compound; symmetry; case; theory; remark; result; measured
chalcopyrite CdGeAs₂(110) surface; -; 6.3 Å thick film; DFT-PBEsol; -; "mean NN distance 2.458 Å; z_max − z_min of the slab's atomic positions 5.021 Å; minimum interatomic distance 2.345 Å"; -
GeSi₄C(112̄0) surface; P3m1; 7.2 Å thick film; DFT-PBEsol; -; E_vac − EF 4.77 eV; -
ZrTiO4; I-4m2; (100) surface, 7.8 Å film; DFT-PBE; -; calculated band-gap energy 2.93 eV; bulk ZrTiO4 (alloy, Pbcn): band gap = 3.65 eV (diffuse reflectance at room temperature)
ordered In₀.₅Al₀.₅As₀.₅Sb₀.₅; R3m; neutral vacancy on the indium sublattice, 28-atom cell, chemical potentials of the pure elements; DFT-PBE; -; formation energy 1.26 eV; -
Zr₂Ga; I4/mcm; -; DFT (LDA); -; density of states N(E) averaged over approximately EF ± 0.4 eV 0.964 states/eV per atom; -
CaSc₂ZrO₆(010) surface; P2₁/c; 5.1 Å thick film; DFT-PBEsol; -; electron affinity 1.74 eV; -
ThNi₂; Fd3̄m; neutral boron interstitial defect, Th-rich case, periodic cell with 24 atoms; PET-OMat-S (machine-learned potential); -; formation energy 0.57 eV; -
ordered NiP₀.₅As₀.₅(010) surface; C2/m; 7.0 Å thick film; RPBE; doubtful: it includes the strain energy of another functional's geometry; surface formation energy 0.80 J/m2; -
ordered In₀.₅Ga₀.₅AlO₃; R3; -; SevenNet-0 (machine-learned potential); -; formation energy -2.29 eV/atom; -
Ge₂SbAuTe₅; P3m1; -; DFT-PBEsol; -; atomic volume 26.4 A^3/atom; -
Ga₃P₂As(010) surface; Imm2; 17.5 Å thick film; MACE-MPA-0+D3(BJ) (machine-learned potential); -; surface formation energy 1.03 J/m2; -
CaBGeP(100) surface; P4/nmm; 10.0 Å thick film; DFT (LDA); doubtful; density of states N(E) averaged over approximately EF ± 0.2 eV 0.262 states/eV per atom; -
Ga2Al3Sb5; R3m; neutral Sb vacancy (site 1 of 5), 30-atom cell; PBE+D3(BJ); doubtful; "total spin moment ms of the cell 0.328 Bohr magnetons; maximum spin magnetic moment on a single atom 0.069 Bohr magnetons"; -
CaFCl; P4/nmm; neutral Cl interstitial, under +0.75% of biaxial strain in the (001) plane, 24-atom cell; DFT (LDA); doubtful: the moment doesn't fit the electron count, so bands are partly filled on this k-mesh; "total spin moment ms of the cell 0.500 Bohr magnetons; maximum spin magnetic moment on a single atom 0.154 Bohr magnetons"; -
ordered Sn₀.₅Ge₀.₅SSe; Pm; ultrathin sheet, 2L; r²SCAN+rVV10; doubtful; electron affinity 5.53 eV; -
Sc₂Al₂SiO₈; C2/m; -; DFT-PBE; doubtful: it includes the strain energy of another functional's geometry; formation energy -3.01 eV/atom; -